Calculated properties

Compound  Space group  Case  observed  Theory  Remark  Result
Cd2 S3 Se3 Zn4  Pm  Hg-for-Zn substitution (Hg_Zn) (site 1 of 4), sublattice concentration 1/8  -  DD-r2SCANH  -  calculated max. energy gap near E_F 2.387 eV; calculated energy gap between occupied and unoccupied states 2.387 eV
O4 Sr2 Zr1  Pbam  P-for-O substitution (P_O) (5-fold site), sublattice concentration 1/16  -  PBEsol  doubtful  calculated max. energy gap near E_F 1.537 eV
ZnAlAsS  R3m  -  -  HLE17  -  calculated max. energy gap near E_F 2.174 eV; calculated energy gap between occupied and unoccupied states 2.174 eV
CdI2  -  Zn substituting for Cd in a sheet, 1 in 16  -  r²SCAN  -  calculated max. energy gap near E_F 2.904 eV; calculated energy gap between occupied and unoccupied states 2.904 eV
Al2 In1 N6 Sc3  C2/m  -  -  PBEsol  -  calculated max. energy gap near E_F 1.202 eV; calculated energy gap between occupied and unoccupied states 1.202 eV
K1 La1 S2  R-3m  -  K1 La1 S2 (R-3m): band gap 3.82 eV (doped, band edge in photoluminescence excitation)  r2SCAN+rVV10  -  calculated max. energy gap near E_F 2.944 eV; calculated energy gap between occupied and unoccupied states 2.944 eV
ilmenite-type ZnGeO3  R-3  -  -  HSE06  -  calculated max. energy gap near E_F 4.444 eV; calculated energy gap between occupied and unoccupied states 4.444 eV
stannite Ag2CdSnS4  -  -  -  PBEsol  doubtful  calculated max. energy gap near E_F 0.283 eV
Ga6 Se5 Te1  P3m1  neutral Se vacancy (V_Se) (site 3 of 5), periodic cell with 36 atoms  -  HSE06+D3(BJ)  -  calculated max. energy gap near E_F 0.644 eV; calculated energy gap between occupied and unoccupied states 0.644 eV
NaH3N2C2O3  P21/m  As substituting for O (site 1 of 3), 1 in 12  -  HSE06  -  calculated max. energy gap near E_F 1.571 eV; calculated energy gap between occupied and unoccupied states 1.571 eV; net spin magnetic moment per cell 1 μ_B; largest local spin magnetic moment μ_spin 0.244 μ_B
O3 Sr1 Te1  P21/c  Se-for-Te substitution (Se_Te), sublattice concentration 1/8  -  DD-r2SCANH  -  calculated max. energy gap near E_F 6.505 eV; calculated energy gap between occupied and unoccupied states 6.505 eV
Al1 Ga7 Se4 Te4  P3m1  Pb-for-Ga substitution (Pb_Ga) (site 5 of 7), sublattice concentration 1/21  -  MS1  -  calculated max. energy gap near E_F 0.563 eV; calculated energy gap between occupied and unoccupied states 0.000 eV